{"formula": "hexagonal LaCl3", "xc": "HSE06", "computed band gap Eg [eV]": 5.77, "lab value": "band gap = 7.0 eV"}